According to PBE, Tl2In2IClBr2 (space group P4mm) has a V/N of 35 Å³/atom.

At the PBEsol level, L10 FePd (space group P4/mmm) (remark: without LO-TO splitting) shows an ω_max(Γ) of 250 cm⁻¹.

At the SevenNet-0 (machine-learned potential) level, Ti3MoCo2 (space group Fmm2) (+3% [100] uniaxial strain) shows a V/N of 15 Å³/atom.

At the EAM (force field) level, NiCuAl2 (space group P3m1) (remark: doubtful: it relaxed to a cell whose proportions differ from the given one's by over 8%; without LO-TO splitting) shows an ω_max(Γ) of 298 cm⁻¹.

According to PBE, HfO2 (space group Pca21) (+0.75% biaxial strain in the (001) plane) has a hole effective mass (harmonic mean over directions) of 1.892 m0, an E_strain of 1.499 meV per atom and a mean in-plane stress (negative in compression) of 3.106 GPa.

At the PBE level, BaCo2AsPO8 (space group R3) shows a largest local magnetic moment (spin contribution) of 2.587 Bohr magnetons.

At the PBEsol level, Y2Se2Te (space group I-4m2) shows a formation energy of -1.5 eV atom⁻¹.

According to CHGNet 0.3.0 (machine-learned potential), hexagonal Ni2In (space group P63/mmc) (at 6 GPa) has a V/N of 14 Å³/atom. When Ni2In (P63/mmc) at ambient pressure is measured, the volume is 12.97 Å³/atom (diffraction).